When the (010) surface of MoAg (P21/m) (12.3 Å film) is calculated with r2SCAN+SOC, the electronic DOS in a window of about ±0.2 eV centered on the Fermi energy is 0.676 states/eV per atom.

When a (110) thin film of InAs (indium(III) arsenide) (about 11 Å thick) is calculated with GGA-PBE, the VBM depth below vacuum is 4.8 eV.

We ran GGA-PBE on the neutral Cl vacancy in hexagonal lanthanum(III) chloride (P6₃/m, #176) (24-atom cell) and found that its theoretical widest band gap in the vicinity of the Fermi level is 3.755 eV and its theoretical gap between the highest occupied and lowest unoccupied levels is 0.154 eV. In the lab, undoped LaCl3 (P63/m) shows a band gap of 7.0 eV.

We ran GGA-PBEsol on substitutional As on the S site (next to 1 Be and 3 Zn) in Mg₂BeZn₂S₅ (R3m, #160) (1 in 20) (remark: doubtful: the moment doesn't fit the electron count, so bands are partly filled on this k-mesh) and found that its net magnetic moment of the simulation cell (spin only) is 0.556 Bohr magnetons and its largest local magnetic moment (spin contribution) is 0.096 Bohr magnetons.

We ran HSE on substitutional Sb on the Mo site in 2H-molybdenum diselenide (P6₃/mmc, #194) (1 in 8) and found that its net magnetic moment of the simulation cell (spin only) is 1 Bohr magnetons and its largest local magnetic moment (spin contribution) is 0.375 Bohr magnetons.

We ran SevenNet-0 (machine-learned potential) on fcc cadmium metal(001) surface (11.3 Å film) and found that its specific surface energy is 0.4 J/m². In experiments on Cd (phase not stated), the mean surface energy is 0.67 J/m² (573 K).

When a nanosheet of GaS (gallium(II) sulfide) is calculated with GGA-PBE, the VBM depth below vacuum is 6.2 eV.

When tetragonal germania(001) surface (5.8 Å film) is calculated with MS2 (remark: doubtful: it includes the strain energy of another functional's geometry), the specific surface energy is 1.5 J/m².

When Sr₄Hf₃ZrO₁₂ (P4/m, #83) is calculated with GGA-PBE, the average volume per atom is 14 Å³/atom.

We ran GGA-PBE on TiCrO₄ (Cmmm, #65) and found that its electronic DOS in a window of about ±0.2 eV centered on the Fermi energy is 0.281 states/eV per atom, its near-E_F spin polarization is 100 % and its largest local magnetic moment (spin contribution) is 1.989 Bohr magnetons.

When zabuyelite (Li2CO3) (C2/c) is calculated with GGA-PBEsol, the lattice parameter a is 8.353 Å, the b is 4.990 Å, the unit cell dimension c is 6.138 Å, the ρ is 2.108 g cm⁻³, the avg. NN distance r_NN is 1.492 Å and the angle β between the conventional lattice vectors a and c is 114.5 °. In the lab, Li2CO3 (C2/c) shows a = 8.361, b = 4.977, c = 6.196 Å (298 K, neutron powder diffraction, on the paper's own axes) and a density of 2.11 g/cm³ (monoclinic).

We ran GGA-PBE on Hf2TiZrO8 (P-42m) and found that its average volume per atom is 11 Å³/atom.

When the (100) surface of ZrO2 (P42/nmc) (5.4 Å film) is calculated with PBE0@PBE, the VBM depth below vacuum is 6.2 eV.

When AgMg₂GaSe₂S₂ (Pmn2₁, #31) is calculated with HSE06@PBE, the theoretical band gap is 2.9 eV.

We ran PBE0+D3(BJ) on substitutional As on the Se site in InGa₃SeS₃ (P3m1, #156) (1 in 4) and found that its theoretical gap between the highest occupied and lowest unoccupied levels is 0.000 eV.

We ran r²SCAN on Sr₄MgZnN₄(100) surface (Cmmm, #65) (10.8 Å film) and found that its electron affinity (EA) is 2.7 eV.

When CaCuP (P63/mmc) is calculated with GGA-PBE, the lattice parameter a is 4.049 Å and the unit cell dimension c is 7.934 Å. Experiment gives it a = 4.06, c = 7.811 Å (powder XRD).

When InGaAl₂N₄ (P3m1, #156) is calculated with GGA-PBEsol, the theoretical widest band gap in the vicinity of the Fermi level is 1.224 eV and the theoretical gap between the highest occupied and lowest unoccupied levels is 1.224 eV.

When a neutral P-on-As antisite defect (site 6 of 6) in GaAl₆PAs₆ (P1, #1) (28-atom cell) is calculated with GGA-PBEsol, the mean outward relaxation of the nearest neighbours around the defect is -0.065 Å and the largest displacement of a host atom is 0.073 Å.

We ran GGA-PBE on the (10-10) surface of delafossite CuInO2 (R-3m) (5.8 Å film) and found that its specific surface energy is 1.2 J/m².

We ran PBE+D4 on CdZnS₂(112̄0) surface (P3m1, #156) (3.9 Å film) and found that its VBM depth below vacuum is 6.3 eV.

We ran GGA-PBEsol on Se (selenium) (P3₁21, #152) and found that its lattice parameter a is 4.034 Å and its unit cell dimension c is 5.129 Å. Measurements on it find a = 4.36, c = 4.96 Å (γ).

When the (010) surface of Cu2SnS3 (Cc) (11.4 Å film) is calculated with PBE+D3(BJ), the electron affinity (EA) is 4.8 eV.

When a (111) thin film of Sc₃Al (about 10 Å thick) is calculated with PBEsol+SOC, the theoretical band gap is 0.0 eV.